AlCl3, atomically thin sheet, ε_biax = +1% in plane by DFT (PBE) → VBM depth below vacuum 8.00 eV
MgGeZnO3 (space group No. 156) by SevenNet-0 (machine-learned potential) → wavenumber of the lowest-lying optical phonon at the Brillouin zone centre (negative if imaginary) -110.5 cm^-1
NdZn2Si2 (space group No. 139), pressurized to 4 GPa by DFT-LDA → net spin moment 0.71 μB/atom
ε-FeSi (space group P213) by DFT (PBE) → calculated band-gap energy 0.15 eV [experiment: band gap 0.07 eV (cubic B20, single crystal, infrared reflectivity)]